DFT results

When rhombohedral FeNb2V3 (space group #166) (+1.6% biaxial strain parallel to (0001)) is calculated with SCAN+rVV10, the electronic density of states near the Fermi level (within about 0.2 eV) is 0.816 states/eV per atom.

We ran PET-OMat-S+D3(BJ) (machine-learned potential) on triclinic C14H10Br4FeS9 (space group #2) (at 2 GPa) and found that its cell volume per atom is 13.9 Å³ per atom. Measurements on C14H10Br4FeS9 (P-1) at ambient pressure find a volume of 16.32 Å³/atom (296 K, diffraction).

We ran HSE12 on tetragonal FePdSb (space group #129) (90° magnetic spiral) (remark: doubtful) and found that its energy relative to the FM-initialized state is 145.3 meV per Fe atom.

When monoclinic Mo6Nb2Ta (space group #12) is calculated with AM05, the electronic density of states near the Fermi level (within about 0.2 eV) is 0.501 states/eV per atom.